Task: estimate the SCAN result for full-Heusler SnNi₂Zr.
Answer: volume per atom 15.2 Å³ per atom
Measurements on it find a volume of 15.45 Å³/atom (diffraction).

Q: What does AM05 give for tetragonal HfSiC₂ in P4̄m2?
A: The volume per atom is 13.0 Å³ per atom.